Within r²SCAN, Ga4Lu in I4/mmm, No. 139 is found to have a net moment of 0.00 μB/atom.
P2SeS4 in I-4, No. 82 was studied in r²SCAN, where its bulk modulus equals 14 GPa.
PbRuLa3 in P6_3/mmc, No. 194 was studied in r²SCAN, where its density equals 7.98 g/cm³, its cohesive energy equals 4.78 eV/atom and its states at Fermi level equals 0.556 per eV per atom.
Within r2SCAN+rVV10, Pt2Ir3P2 in P6_3/mmc, No. 194 is found to have an energy of formation of -0.16 eV/atom.
Within r²SCAN, V3Cu2 in I4/mmm is found to have a largest atomic moment of 1.24 μB, a magnetisation of 0.00 T, a size of the spin polarisation at Fermi level of 0.00 % and a lead of parallel spins over the best other order of -35.5 meV per magnetic atom.
K3Ni3GeTa3O17 in P3m1, No. 156 was studied in HSE, where its computed least direct gap equals 2.34 eV.
Within r²SCAN, Co2HfGe in Fm-3m is found to have a bulk modulus of 190 GPa.
ScBeON in Pca2_1, No. 29 was studied in HSE, where its computed least direct gap equals 1.94 eV.
Heusler GaMnRu2 (110) was studied in r²SCAN, where its work function equals 4.57 eV.
Within r²SCAN, MoNbZrN5 in P4mm, No. 99 is found to have a density of 5.30 g/cm³, an energy above competing phases of 155 meV/atom, a cohesive energy of 6.11 eV/atom and a states at Fermi level of 0.07 per eV per atom.
Within AFQMC on the volume (with the RPA's size correction), AlWO4 in C2/m is found to have a volume by AFQMC of 9.88 Å³ per atom, a correction by AFQMC to the volume of -0.2 % and a bulk modulus by AFQMC of 266 GPa. Experimentally, it has a volume of 9.78 Å³/atom (diffraction).
Mn2Ge in Fm-3m was studied in r²SCAN, where its computed least direct gap equals 1.00 eV.
GaZrAg2 in Cmcm, No. 63 (spin polarization neglected) was studied in r²SCAN, where its energy of formation equals -0.25 eV/atom.
Within r2SCAN+rVV10, CrGaGeS5 in P-1, No. 2 is found to have a density of 3.55 g/cm³, an energy above competing phases of 30 meV/atom and a cohesive energy of 3.99 eV/atom.
Ni3Ca4LiN4 in Pccm, No. 49 was studied in GGA-PBEsol, where its bulk modulus equals 96 GPa.
FeGa2Al in Cmcm was studied in r²SCAN, where its energy of formation equals -0.06 eV/atom.